- beta-AlGaO3 in C2/m, No. 12, +3% uniaxial strain along [010], other dimensions held: PBE0@PBE computed band gap 5.30 eV [observed: AlGaO3 (alloy, R-3c): band gap = 6.45 eV (film, XPS energy-loss onset)]
- C1b SnPtMn, +2% biaxial strain in the (111) plane: PBEsol magnetic moment 1.20 μB/atom [observed: unstrained SnPtMn (F-43m): saturation moment per atom = 1.17 μB (ground state)]